Computed values

crystal & symmetry & system & lab value & method & cell volume per atom [Å³ per atom] \\
\hline
Fr$_2$K$_3$Cl$_5$ & C2/m, no. 12 & - & - & PET-MAD-S 1.6 (machine-learned potential) & 37.7 \\
SrSiO$_3$ (strontium metasilicate) & Pm$\bar{3}$m, no. 221 & - & SrSiO3 (C2/c): volume = 14.87 Å³/atom (293 K, diffraction) & HSE & 9.7 \\
γ-indium(II) selenide & - & under an applied pressure of 1.5 GPa & - & HSE06+D3(BJ) & 27.0 \\
Cs2Al2As2S & C2/m & at 8 GPa & - & PET-OMat-S (machine-learned potential) & 24.9 \\
ScTiIr & P-62m & - & - & PET-OMAD-S (machine-learned potential) & 17.6 \\
MgIn$_2$Se$_4$ (magnesium indium selenide) & I$\bar{4}$, no. 82 & - & - & LDA & 27.3 \\
cubic lead titanium oxide & Pm$\bar{3}$m, no. 221 & - & PbTiO3 (P4mm): volume = 12.68 Å³/atom (298 K, diffraction) & HSE12 & 12.0 \\
RaCaPd$_2$O$_6$ & P3m1, no. 156 & - & - & PET-MAD-S 1.6 (machine-learned potential) & 14.5 \\
Na$_2$PbSnCl$_6$ & R3, no. 146 & - & - & LDA & 26.2 \\
In$_3$Al$_3$Sb$_2$As$_4$ & P3m1, no. 156 & under an applied pressure of 4 GPa & - & r²SCAN & 26.2 \\
Mg$_3$Cd$_3$SeTe$_5$ & P3m1, no. 156 & - & - & r²SCAN & 33.3 \\
K$_2$CaCdBi$_2$ & P$\bar{4}$m2, no. 115 & - & - & GGA-PBEsol & 35.3 \\
Zn5S2Se2Te & R3m & - & - & PET-MAD-S 1.6 (machine-learned potential) & 22.5 \\
Y$_2$Se$_3$ (yttrium sesquiselenide) & Fddd, no. 70 & - & - & HSE & 29.1 \\
MgCdSi$_2$As$_4$ & I$\bar{4}$, no. 82 & [110] axis strained uniaxially by +2.4% & - & PET-MAD-S 1.6 (machine-learned potential) & 23.9 \\
ScHfAu$_4$ & P4/mmm, no. 123 & - & - & PET-MAD-S 1.6 (machine-learned potential) & 18.4 \\
IrSbS & Pca2$_1$, no. 29 & - & volume = 18.23 Å³/atom (diffraction) & r²SCAN & 18.7 \\
Cd$_3$Se$_2$Te & P3m1, no. 156 & - & - & PBE0 & 31.0 \\
GaInSSe & R3m, no. 160 & - & - & optB88-vdW & 23.7 \\
SiSe$_2$ (silicon(IV) selenide) & I$\bar{4}$2d, no. 122 & (001) plane strained biaxially by +1.2% & unstrained SiSe2 (Ibam): volume = 28.25 Å³/atom (diffraction) & PET-OMat-S (machine-learned potential) & 28.1 \\
Mg2Al2Te4Se & P-3m1 & +0.5% uniaxial strain along [1-100] & - & rVV10 & 29.5 \\
TaNiSi & F$\bar{4}$3m, no. 216 & (001) plane strained biaxially by +2% & - & r²SCAN+rVV10 & 15.1 \\
MgZn$_2$O$_3$ & P$\bar{3}$m1, no. 164 & - & - & SevenNet-l3i5 (machine-learned potential) & 10.0 \\
InGa2Al3N6 & P3m1 & - & - & HISS+SOC & 11.3 \\
CdSc$_3$O & Pm$\bar{3}$m, no. 221 & - & - & BLYP & 18.1 \\
ZrNbAlC & P63mc & - & - & LDA & 15.2 \\
InB$_4$N$_3$P$_2$ & Imm2, no. 44 & - & - & vdW-DF-cx & 10.1 \\
CsRbHCl & R3m, no. 160 & (0001) plane strained biaxially by +1.6% & - & HSE & 36.1 \\
In$_2$AsSb & R$\bar{3}$m, no. 166 & - & - & r²SCAN & 25.6 \\
CsK$_2$InCl$_6$ & R3, no. 146 & (0001) plane strained biaxially by +1% & - & r²SCAN & 34.8 \\
MgZnSn$_2$As$_4$ & I$\bar{4}$, no. 82 & (100) plane strained biaxially by +1% & - & r²SCAN & 26.7 \\
Pb$_4$SnS$_3$Se$_2$ & Imm2, no. 44 & (100) plane strained biaxially by -3% & - & r²SCAN & 26.4 \\